Calculated properties

We ran PET-OMat-S (machine-learned potential) on L12 Nb3Si and found that its average volume per atom is 17.1 Å^3/atom. In the lab, it shows a volume of 18.79 Å³/atom (diffraction).
When Sc5InN6 [P2/m] is calculated with r²SCAN, the average volume per atom is 11.6 Å^3/atom.